DFT results

crystal & space group & system & measured & theory & remark & result \\
\hline
InGaN2 & P-4m2 & -1% uniaxial strain along [100] & In0.5Ga0.5N (alloy, wurtzite, P63mc): band gap = 1.75 eV (film, 295 K, optical absorption) & PBE+D3(BJ) & - & calculated energy band gap 0.2 eV \\
NiAs-type PtSn & - & - & - & DFT (PBE) & - & near-Fermi-level density of states (DOS, window half-width ≈ 0.2 eV) 0.396 states/eV per atom; average v$_F$ 9.187 10⁵ m/s \\
ordered MgS$_{0.75}$Te$_{0.25}$ & P3m1 & - & - & DFT (PBEsol) & - & formation energy from the elements -1.2 eV/atom \\
Hf2ZrNbO8 & P-4m2 & +1% biaxial strain in the (110) plane & - & PET-OMAD-S (machine-learned potential) & - & E(ε) − E(0) 2.733 meV atom⁻¹; average in-plane stress (tensile positive) 3.951 GPa \\
Fe$_3$PtPd$_4$Ni$_4$ intermetallic & Pmm2 & shear strain of +2.25% between the [100] and [010] directions & - & EAM (force field) & - & E(ε) − E(0) 1.474 meV atom⁻¹; τ 1.657 GPa \\
Cr3Si & Fm-3m & - & Cr3Si (Pm-3n): Debye temperature = 439 K (film, from parallel-resistor fit to resistivity curve, Bloch-Grüneisen resistivity fit) & PET-OMat-S (machine-learned potential) & - & isotropic aggregate V$_P$ 6.562 km/s; transverse wave speed c$_T$ in a polycrystalline solid 3.728 km/s; Debye temperature Θ$_D$ from the average sound velocity 542.2 K \\
CuYS2 & I-42d & - & - & DFT (PBE) & - & lowest zone-center optical phonon frequency (negative if imaginary) 50.01 cm⁻¹ \\
NbN (niobium nitride) & I4$_1$md & - & - & PET-OMat-S (machine-learned potential) & without LO-TO splitting & highest phonon wavenumber at q = 0 (without LO–TO splitting) 556 cm⁻¹ \\
ordered W$_{0.5}$Mo$_{0.5}$S$_2$ & - & 2D sheet, constrained to the WMoSe$_4$ lattice & - & DFT (PBEsol) & - & ionization energy 5.7 eV \\
LuNi$_3$Ga$_2$ intermetallic & P$\bar{6}$2m & - & - & DFT (PBE) & - & formation energy from the elements -0.6 eV/atom \\
h-BN & P6$_3$/mmc & biaxially strained by -2% in the (0001) plane & - & DFT (LDA) & doubtful & hole effective mass (harmonic mean over directions) 1.077 m_e \\
rock-salt BaSe & - & - & volume = 35.94 Å³/atom (diffraction) & DFT (r2SCAN) & - & V/N 37 Å3/atom \\
LiAg2Ge & Fm-3m & on the lattice of LiAg2In & - & MACE-MPA-0 (machine-learned potential) & - & lowest zone-center optical phonon frequency (negative if imaginary) 63.90 cm⁻¹ \\
ScSi2NbTe8 & Cm & -2.25% uniaxial strain along [010] & - & PET-MAD-S 1.6 (machine-learned potential) & - & V/N 29 Å3/atom \\
ZnN$_2$H$_4$S & P2$_1$ & - & - & DFT (LDA) & - & m$_e$* 0.62 m_e \\
willemite-II Si$_3$N$_4$ & - & - & Si3N4 (amorphous): electron mass = 0.5 m_e (film, approximate value) & GLLB-SC & doubtful & m$_e$* 0.80 m_e \\
ordered CsSnCl$_{1.5}$Br$_{1.5}$ & P$\bar{4}$m2 & - & CsSnCl1.5Br1.5 (alloy, Pm-3m): band gap = 2.26 eV (diffuse reflectance) & HSE06@PBE & - & calculated energy band gap 1.2 eV \\
Ni$_2$GaAs (nickel gallium arsenide) & Pmn2$_1$ & - & - & MACE-MPA-0 (machine-learned potential) & - & formation energy from the elements -0.3 eV/atom \\
Cd$_5$ZnS$_5$Se & P3m1 & - & - & DFT (PBE) & - & hole effective mass (harmonic mean over directions) 0.400 m_e; Hill shear modulus 17.87 GPa; VRH Young's modulus 48.18 GPa; C$_{11}$ 75.92 GPa; C$_{12}$ 42.52 GPa \\
Cu$_3$AsSe$_4$ & I$\bar{4}$2m & biaxially strained by +0.75% in the (100) plane & unstrained Cu3AsSe4 (I-42m): a = 5.57, c = 10.957 Å (298 K), density = 5.61 g/cm³ & DFT (PBE) & - & lattice constant c 11.28 angstrom; crystal density 5.397 g/cc; mean nearest-neighbour distance 2.426 angstrom; minimum distance from Se to its nearest neighbors 2.411 angstrom; maximum distance from Se to its first-shell neighbors 2.510 angstrom; strain perpendicular to the (100) plane -0.942 % \\
ordered NaTa$_{0.5}$Nb$_{0.5}$O$_3$ & Pm & - & - & PBE0@PBE & - & calculated E$_g$^dir 4.848 eV \\
Sc$_4$YB$_2$N$_7$ & Cm & - & - & DFT (PBE) & - & V/N 12 Å3/atom \\
ordered InTe$_{0.125}$S$_{0.125}$Se$_{0.75}$ & Cm & biaxially strained by -0.8% in the (100) plane & - & DFT (r2SCAN) & - & hole effective mass (harmonic mean over directions) 0.261 m_e \\
GaAl$_2$P$_3$ (gallium aluminum phosphide) & Cmc2$_1$ & Cmc21 ordering, 44% unlike pairs & - & HSE06@PBE & - & calculated E$_g$^dir 2.613 eV \\
Hf3ZrN2 & Amm2 & - & - & DFT (PBEsol) & - & near-Fermi-level density of states (DOS, window half-width ≈ 0.2 eV) 0.431 states/eV per atom \\
WGeSi & I4mm & - & - & DFT (PBEsol) & - & V/N 14 Å3/atom \\
Ta$_3$Mo$_3$C$_4$ (tantalum molybdenum carbide) & P3m1 & biaxially strained by -0.8% in the (0001) plane & - & PET-OMat-S (machine-learned potential) & - & E(ε) − E(0) 2.346 meV atom⁻¹; average in-plane stress (tensile positive) -3.828 GPa \\
Sc2AlN3 & P-3m1 & - & - & HSEsol & - & calculated E$_g$^dir 2.984 eV \\
TiSiC$_2$ & R3m & +1% uniaxial strain parallel to [0001] & - & PET-OMat-S (machine-learned potential) & without LO-TO splitting & highest phonon wavenumber at q = 0 (without LO–TO splitting) 723 cm⁻¹ \\
β-tridymite SiO$_2$ & P6$_3$/mmc & +1.6% (10$\bar{1}$0) biaxial strain, out-of-plane dimension fixed & SiO2 (amorphous): electron mass = 0.5 m_e (film, tunnelling effective mass, thermally grown thin oxide, Fowler-Nordheim tunnelling) & DFT (r2SCAN) & - & m$_e$* 0.59 m_e \\
Cs$_2$SnSe$_3$ (cesium tin selenide) & C2/m & - & - & MS2 & - & m$_e$* 0.45 m_e \\
Cs$_2$MnSe$_2$ (cesium manganese selenide) & Ibam & constrained to the Cs$_2$MnTe$_2$ lattice & - & DFT (r2SCAN) & - & mean nearest-neighbour distance 3.095 angstrom; mean Se-site bond distance (CN = 2) 2.639 angstrom \\